Calculated properties

Calculations on monoclinic Cu3KAs2 [No. 12] with r²SCAN yield a phonon-limited resistivity at 300 K along the best direction in r2SCAN, with any correction for spin-orbit coupling of 17.70 μΩ cm.
With r²SCAN, we obtain for tetragonal ZnLa2BaO5 [No. 140] a net moment of 0.00 μB/atom.
With r²SCAN, we obtain for cubic Zn7Fe [No. 225] a density of 7.82 g/cm³, an energy above competing phases of 25 meV/atom, a cohesive energy of 1.85 eV/atom and a states at Fermi level of 0.28 per eV per atom. As measured, Zn7Fe (δ1, P63/mmc) has a density of 7.25 g/cm³.
Calculations on orthorhombic BaSiN2 [No. 64] with HSE06 yield a calculated least direct gap of 4.28 eV and a calculated band gap with spin-orbit coupling of 4.12 eV. As measured, it has an optical gap of 4.1 eV (roughly, at an unstated temperature).